Computed values

compound, space group, system, experiment, theory, V/N [Å3/atom]
lead mercury sulfide (Pb3HgS4), P-43m, -, -, PBEsol, 32.3
NaAu3ZrTe4, P-42m, -1.2% biaxial strain in the (100) plane, -, r2SCAN, 30.3
lanthanum aluminum hafnium oxide (LaAlHfO5), C2/c, -, -, LAK, 13.4
C10Cl8 (octachloronaphthalene), P21/c, -, "volume 17.53 Å³/atom (100 K, diffraction)", r²SCAN+D3(BJ), 18.1